{"compound": "Na3VO4", "space_group": "P-43m", "method": "hybrid DFT (HSE06)", "calculated Eg^dir [eV]": 5.77}
{"compound": "halite (NaCl)", "method": "r²SCAN+rVV10", "calculated Eg^dir [eV]": 5.98, "experiment": "band gap 8.97 eV"}
{"compound": "LaP3O9", "space_group": "C2/m", "method": "hybrid DFT (HSE06)", "calculated Eg^dir [eV]": 7.50}
{"compound": "CaAlGeH", "space_group": "P3m1", "method": "hybrid DFT (HSE06)", "calculated Eg^dir [eV]": 1.79, "crystal density [g cm⁻³]": 3.28, "energy relative to the most stable decomposition products [meV/atom]": -1}
{"compound": "CsHgAs", "space_group": "Cmcm", "method": "r²SCAN+rVV10", "calculated Eg^dir [eV]": 1.12}
{"compound": "P2S3", "space_group": "C2", "method": "hybrid DFT (HSE06)", "calculated Eg^dir [eV]": 2.69}
{"compound": "Li2ZrS3", "space_group": "P-1", "method": "hybrid DFT (HSE06)", "calculated Eg^dir [eV]": 2.08}
{"compound": "Mg5ScAl7Si5N18", "space_group": "P1", "method": "hybrid DFT (HSE06)", "calculated Eg^dir [eV]": 5.23}
{"compound": "GeIBr", "space_group": "Pmmn", "method": "rev-vdW-DF2", "calculated Eg^dir [eV]": 1.56}
{"compound": "hexagonal LiZnSb", "space_group": "P63mc", "method": "hybrid DFT (HSE06)", "calculated Eg^dir [eV]": 1.06}
{"compound": "PdSnS", "space_group": "P213", "method": "hybrid DFT (HSE06)", "calculated Eg^dir [eV]": 0.71, "crystal density [g cm⁻³]": 7.38}
{"compound": "CaAlSiH", "space_group": "P3m1", "method": "hybrid DFT (HSE06)", "calculated Eg^dir [eV]": 1.70, "crystal density [g cm⁻³]": 2.29}
{"compound": "CuGaCl4", "space_group": "P-42c", "method": "r²SCAN+D4", "calculated Eg^dir [eV]": 2.43}
{"compound": "Al4SiS4", "space_group": "I-4", "method": "hybrid DFT (HSE06)", "calculated Eg^dir [eV]": 2.96}
{"compound": "Al2Se3", "space_group": "Cc", "method": "hybrid DFT (HSE06)", "calculated Eg^dir [eV]": 2.92, "experiment": "band gap 3.1 eV (α, monoclinic)"}
{"compound": "Na11Si6As5Te22", "space_group": "C2", "method": "hybrid DFT (HSE06)", "calculated Eg^dir [eV]": 1.81}
{"compound": "KVO3", "space_group": "Amm2", "method": "hybrid DFT (HSE06)", "calculated Eg^dir [eV]": 4.60, "experiment": "KVO3 (Pbcm): band gap 3.1 eV (powder, 295 K, diffuse reflectance)"}
{"compound": "LaLuO2Te", "space_group": "P4/nmm", "method": "hybrid DFT (HSE06)", "calculated Eg^dir [eV]": 2.75}
{"compound": "KScSeS", "space_group": "R-3m", "method": "hybrid DFT (HSE06)", "calculated Eg^dir [eV]": 3.28}
{"compound": "Ga2Se2S", "space_group": "Imm2", "method": "hybrid DFT (HSE06)", "calculated Eg^dir [eV]": 2.44, "crystal density [g cm⁻³]": 4.44}
{"compound": "TbBiNb2O8", "space_group": "P2", "method": "hybrid DFT (HSE06)", "remark": "4f levels left out", "calculated Eg^dir [eV]": 3.83}
{"compound": "LiMgN", "space_group": "Pnma", "method": "DFT (r2SCAN)", "calculated Eg^dir [eV]": 2.96, "experiment": "LiMgN (alloy, Fm-3m): band gap 3.3 eV"}
{"compound": "beta-NaN3", "method": "DFT (r2SCAN)", "calculated Eg^dir [eV]": 4.91}
{"compound": "LiRhSe2", "space_group": "P-3m1", "method": "hybrid DFT (HSE06)", "calculated Eg^dir [eV]": 1.55}